| Formula | Symmetry | experimental value | Method | Cell volume per atom [A^3/atom] |
|---|---|---|---|---|
| YCu8Ag3 | R3m, #160 | - | DFT-r2SCAN | 14.2 |
| Cs2RuBr2F4 | Fmmm, #69 | - | r²SCAN+rVV10 | 23.5 |
| antiperovskite Ca3GeN | - | volume = 21.53 Å³/atom (diffraction) | DFT-r2SCAN | 22.0 |
| V14MoRh | P4/mmm | - | DFT-r2SCAN | 13.4 |